Computed values

Formula	Symmetry	System	Theory	Remark	Result	experiment
Mo6BC3	Amm2	-	GGA-PBEsol	-	volume 11 Å³ per atom	-
CsFeS₂ (cesium iron sulfide)	#71	+1% uniaxial strain along [010]	r²SCAN	doubtful	conduction-band effective mass 4.66 mₑ	-
In2GeSiO7	Cm	-	GGA-PBEsol	-	harmonic average of the effective mass of holes over crystal directions 1.944 mₑ	-
InSbSeTe2	R3m	+1.5% uniaxial strain along [1-100]	PBE+D3(BJ)	-	unit-cell edge length a 4.229 angstrom; lattice parameter c 28.38 angstrom; crystal density 6.527 g cm⁻³; ⟨dNN⟩ 2.899 angstrom; shortest bond length from In to its first coordination sphere 2.755 angstrom; longest In–neighbour distance in the first coordination sphere 3.105 angstrom	-
Al1 B3 N3 P1	#156	-	PBE+D3(BJ)	-	volume 11 Å³ per atom	-
ZrO₂ (zirconium oxide)	#137	+3.38% shear strain between [110] and [001]	GLLB-SC	-	conduction-band effective mass 1.04 mₑ	-
Al5 B1 N8 Y2	#156	on the lattice of Sc2Al5BN8	GGA-PBE	-	computed Eg^dir 2.482 eV	-
Hf-Co-Ga compound HfCoGa₅	#123	+1% biaxial strain in the (001) plane, other dimensions held	GGA-PBE	-	⟨dNN⟩ 2.595 angstrom; shortest bond length from Co to its first coordination sphere 2.470 angstrom; longest Co–neighbour distance in the first coordination sphere 2.470 angstrom	-
O2 Si1	#180	-2% biaxial strain in the (10-10) plane	HSE06@PBE	-	computed Eg^dir 7.813 eV	unstrained O2 Si1 (P42/mnm): optical gap 8.75 eV (single crystal, 290 K, optical absorption threshold)
Zn2HfPbO6	R3	-	GGA-PBE	-	crystal density 8.254 g cm⁻³; ⟨dNN⟩ 2.038 angstrom; unit-cell edge length a 5.414 angstrom; lattice parameter c 14.56 angstrom; average Pb-site bond length (6 nearest neighbors) 2.201 angstrom	-
Ta2NbN3	P-62m	-1% biaxial strain in the (0001) plane	PET-MAD-S 1.6 (machine-learned potential)	-	volume 11 Å³ per atom	-
Cd5 S1 Se2 Te2	#160	-1.5% biaxial strain in the (0001) plane	PET-OMat-S (machine-learned potential)	-	volume 31 Å³ per atom	-
CdMnSe2	R-3m	-0.75% uniaxial strain along [0001]	GGA-PBE	-	net spin moment 0.0 μB/atom	-
TiRu2NbO8	Cmmm	-	LDA	-	DOS within ~0.4 eV of EF 0.591 states/eV per atom; spin polarization near the Fermi level -14.31 %; largest local magnetic moment (spin contribution) 0.562 Bohr magnetons	-
Cu	I4/mmm	at 9 GPa	GGA-PBEsol	-	volume 11 Å³ per atom	Cu (Fm-3m) at ambient pressure: volume 11.58 Å³/atom (diffraction)
Cu-Pd-Ni-Sn compound CuPdNiSn	#216	-	r²SCAN+rVV10	-	DOS within ~0.2 eV of EF 0.472 states/eV per atom; mean magnitude of the group velocity on the Fermi surface 7.415 10⁵ m/s	-